- ScSiS<sub>3</sub> (No. 162): G₀W₀@r2SCAN p-type Fermi surface complexity factor N<sub>v</sub>*K* from G0W0 3.4, G0W0 hole effective mass along the lightest direction 1.21 m0, m<sub>h</sub>* (G0W0, heaviest direction) 2.95 m0, assured hole Fermi-surface complexity factor N<sub>v</sub>*K* at the G₀W₀ level 3.4, assured G0W0 hole DOS effective mass 4.51 m0
- alpha-germanium(II) telluride: HSEsol theoretical E<sub>g</sub> (direct) 0.89 eV, crystal density 6.27 g/cm^3; vs expt.: density = 6.14 g/cm³
- ZnAlNOF<sub>6</sub> (No. 62): the Bethe-Salpeter equation for an X-ray absorption spectrum (on r2SCAN's bands) BSE absorption cross-section at the first N K-edge peak 11.24 Mb
- ICl<sub>3</sub> (iodine(III) chloride) (No. 19): HSE06+D3 cell volume per atom 30 Å^3/atom; vs expt.: ICl3 (P-1): volume = 29.24 Å³/atom (123 K, diffraction)
- Ba<sub>3</sub>Au<sub>4</sub>Al<sub>4</sub> (No. 71), (1 0 7) surface plane: r2SCAN meta-GGA surface energy per unit area 0.7 J/m²
- CsPrMgCd2S5 (P3m1): r2SCAN meta-GGA cell volume per atom 28 Å^3/atom
- W<sub>2</sub>IrB<sub>6</sub> (No. 63): r2SCAN meta-GGA TD-DFT reflectivity R at λ = 58.4 nm 44.4 %, TD-DFT reflectivity R at λ = 30.4 nm 0.87 %, inverse absorption coefficient α⁻¹ at 58.4 nm from time-dependent density functional theory 5.8 nm, inverse absorption coefficient α⁻¹ at 30.4 nm from time-dependent density functional theory 20.9 nm
- TlNbO3 (Fd-3m): HSE06 hybrid DFT (remark: without LO-TO splitting) ω<sub>max</sub>(Γ) 849 1/cm
- Mg2AlSbN4 (I-4), temperature: 300: Boltzmann equation in r2SCAN average lattice thermal conductivity at room temperature (r2SCAN) 54.1 W/m·K, smallest principal value of the lattice thermal conductivity tensor at room temperature from the Boltzmann transport equation with r²SCAN 53.02 W/m·K, ratio of largest to smallest principal lattice thermal conductivity at room temperature from the phonon Boltzmann equation at the r²SCAN level 1.06, r2SCAN Boltzmann-equation mean phonon linewidth relative to frequency at room temperature 0.34 %, relative coherence contribution to the lattice thermal conductivity at room temperature (BTE, r2SCAN) 0.17 %
- rhombohedral GeSe (R3m), (01-12) surface: r2SCAN+rVV10 surface energy per unit area 0.3 J/m²
- Li2BaGeS4 (I-42m): r2SCAN meta-GGA E<sub>form</sub> -1.5 eV atom⁻¹
- NaGdTiMoO<sub>6</sub> (No. 4): r2SCAN+U E<sub>form</sub> -2.9 eV atom⁻¹